{"formula": "CuZn2AlS4", "sg": "I-42m", "xc": "PBEsol", "elastic Debye temperature [K]": 379.1}
{"formula": "Ba4SbTe2Br", "sg": "I4/mmm", "xc": "PBEsol", "elastic Debye temperature [K]": 172.0}
{"formula": "Li2ThGeSe2S2", "sg": "P2/m", "xc": "PET-MAD-S 1.6 (machine-learned potential)", "elastic Debye temperature [K]": 272.8}
{"formula": "Pt4InSn7", "sg": "P-43m", "xc": "PBEsol", "elastic Debye temperature [K]": 215.0}
{"formula": "InGaAlP3", "sg": "Cmc21", "xc": "PET-MAD-S 1.6 (machine-learned potential)", "elastic Debye temperature [K]": 388.6}
{"formula": "FrLuTe2", "sg": "P63/mmc", "xc": "PBEsol", "elastic Debye temperature [K]": 154.9}
{"formula": "VCr3B8", "sg": "P6/mmm", "xc": "MACE-MPA-0 (machine-learned potential)", "elastic Debye temperature [K]": 1015}
{"formula": "Rb2Li3I5", "sg": "C2/m", "xc": "PET-MAD-S 1.6 (machine-learned potential)", "elastic Debye temperature [K]": 134.5}
{"formula": "Li2GeI4", "sg": "C2/m", "xc": "PBEsol", "elastic Debye temperature [K]": 145.2}
{"formula": "Ti2NbGe2Si4", "sg": "C222", "xc": "PBEsol", "elastic Debye temperature [K]": 642.3}
{"formula": "PtCu", "sg": "P4/nmm", "xc": "PBEsol", "elastic Debye temperature [K]": 303.3, "measured": "PtCu (R-3m): Debye temperature 313.6 K (calorimetric, specific heat below 30 K)"}
{"formula": "Mo4Ir3Pt", "sg": "Cmm2", "xc": "PBEsol", "elastic Debye temperature [K]": 464.9}
{"formula": "Mg2CdHgZnS5", "sg": "Cm", "xc": "PET-OMat-S (machine-learned potential)", "elastic Debye temperature [K]": 257.5}
{"formula": "Sc2InSb", "sg": "R-3m", "xc": "HSE06", "elastic Debye temperature [K]": 263.7}
{"formula": "Os4Si3Ge", "sg": "R3", "xc": "HSE06", "elastic Debye temperature [K]": 375.4}
{"formula": "HfNbNiSi3", "sg": "Amm2", "xc": "HSE06", "elastic Debye temperature [K]": 427.6}
{"formula": "In3AlP2Sb2", "sg": "Pmm2", "xc": "PET-MAD-S 1.6 (machine-learned potential)", "elastic Debye temperature [K]": 252.5}
{"formula": "LiFe2IO6", "sg": "R3", "xc": "PBEsol", "elastic Debye temperature [K]": 321.6}
{"formula": "Mg2Ge2PSb3", "sg": "C2", "xc": "PET-OMAD-S (machine-learned potential)", "elastic Debye temperature [K]": 221.7}
{"formula": "TiSi3C4", "sg": "P-4m2", "xc": "GFN1-xTB (tight binding)", "elastic Debye temperature [K]": 754.1}
{"formula": "Ag2ZnIn", "sg": "I-4m2", "xc": "PBEsol", "elastic Debye temperature [K]": 189.8}
{"formula": "YSi2TaO8", "sg": "I-4", "xc": "PBEsol", "elastic Debye temperature [K]": 627.2}
{"formula": "Cd2PbSiPAs3", "sg": "P1", "xc": "SevenNet-0 (machine-learned potential)", "elastic Debye temperature [K]": 143.6}
{"formula": "HfNb2CN2", "sg": "Immm", "xc": "PBEsol", "elastic Debye temperature [K]": 564.8}